Calculated properties

monoclinic aluminium niobate, +3% uniaxial strain along [010] by DFT (r2SCAN) → mean transverse strain -0.732 %
CaF2 [Fm-3m], +1.12% shear strain between [110] and [001] by SevenNet-l3i5 (machine-learned potential) → energy relative to the unstrained cell 0.155 meV/atom, shear stress 0.315 GPa
SrCa₄CdS₆ [C2/m] by hybrid DFT (HSE06) → mean distance from the S site to its 6 nearest neighbours 2.861 Å
NaMgAgF₆ [P312] by SevenNet-l3i5 (machine-learned potential) → volume 14.1 Å³ per atom
TiPt₂Cu [I4/mmm] by PET-OMAD-S (machine-learned potential) (remark: without LO-TO splitting) → highest zone-center phonon 237 cm⁻¹
PdSnF₆ [R3̄], -0.75% biaxial strain in the (0001) plane by DFT (PBEsol) → density of states within about 0.2 eV of the Fermi level 0.676 states/eV per atom, energy relative to the unstrained cell 0.099 meV/atom, mean in-plane stress, positive in tension -0.072 GPa
Nb₂MoRu [Fm3̄m] by PET-OMAD-S (machine-learned potential) → longitudinal speed of sound in a polycrystal 5.896 km/s, transverse speed of sound in a polycrystal 3.058 km/s, elastic Debye temperature 405.7 K
In₃Ga₂Al₂P₇ [R3m] by PET-OMat-S+D3(BJ) (machine-learned potential) → bulk modulus 75 GPa
Y₂CrN [R3̄m], +3% biaxial strain in the (0001) plane by SevenNet-l3i5 (machine-learned potential) → energy relative to the unstrained cell 12.22 meV/atom, mean in-plane stress, positive in tension 3.083 GPa
Zr₂GaSb₃ [P4̄m2] by hybrid DFT (HSE06) → lowest optical phonon at the zone centre (negative if imaginary) 86.82 cm⁻¹
La₄NiPt₃Si₄ [C2] by DFT (r2SCAN) → density 8.336 g/cm³, mean distance to the nearest neighbour 2.640 Å, lattice constant a 6.015 Å, lattice constant b 14.45 Å, lattice constant c 6.016 Å, β of the conventional cell 90.78 °
3R-silver indium oxide, +1.6% biaxial strain in the (11-20) plane by optB88-vdW → volume 15.4 Å³ per atom; vs experiment: unstrained AgInO2 (R-3m): volume = 14.63 Å³/atom (diffraction)
ordered Mg₀.₅Cd₀.₅S₀.₅Se₀.₅ [Pmm2] by RS-DDH → calculated band gap 2.87 eV
ordered MgTe₀.₅S₀.₅ [Cm] by rVV10 → highest zone-centre vibration of the computed cell 324.7 cm⁻¹, energy of mixing from MgTe and MgS in the R-3m structure 55.42 meV/atom
Sr₃S₂Se [P3̄m1] by AM05 → electron effective mass 0.38 electron masses
A15 Nb₃Au by DFT (PBEsol) → density of states within about 0.4 eV of the Fermi level 1.151 states/eV per atom, shear modulus (Hill average) 69.25 GPa, Young's modulus (Hill average) 186.4 GPa, elastic constant C11 370.4 GPa, elastic constant C12 116.8 GPa, elastic constant C44 45.08 GPa
Na₂LiAs [P6₃/mmc] by HSEsol → calculated smallest direct gap 1.078 eV
K₂GeSeTe [P2₁/m] by HISS → hole mass (harmonic mean over directions) 0.458 m_e
SiBiTe₃ [R3̄] by PET-OMat-S+D3(BJ) (machine-learned potential) → shear modulus (Hill average) 13.64 GPa, Young's modulus (Hill average) 34.72 GPa, elastic constant C11 59.38 GPa, elastic constant C12 18.69 GPa, elastic constant C13 16.67 GPa, elastic constant C33 25.95 GPa
CaIn₂Te₄ [Cccm] by PET-OMAD-S (machine-learned potential) → formation energy -0.65 eV per atom
LaScPt2 [Amm2] by DFT (PBEsol) → lowest optical phonon at the zone centre (negative if imaginary) 59.65 cm⁻¹
ordered Mg₀.₂₅Cd₀.₅Zn₀.₂₅Se [R3m], on the lattice of MgCd2ZnS4 by hybrid DFT (HSE06) → mean distance to the nearest neighbour 2.454 Å, mean distance from the Se site to its 4 nearest neighbours 2.479 Å
B3 magnesium telluride, +0.8% biaxial strain in the (001) plane by optB88-vdW → calculated band gap 2.40 eV; vs experiment: unstrained MgTe (F-43m): band gap = 3.5 eV (quoted in the Experimental column of Table 1)
alpha-cadmium sulphate [Pmn2₁], at 4 GPa by PET-OMAD-S (machine-learned potential) (remark: without LO-TO splitting) → highest zone-center phonon 1129 cm⁻¹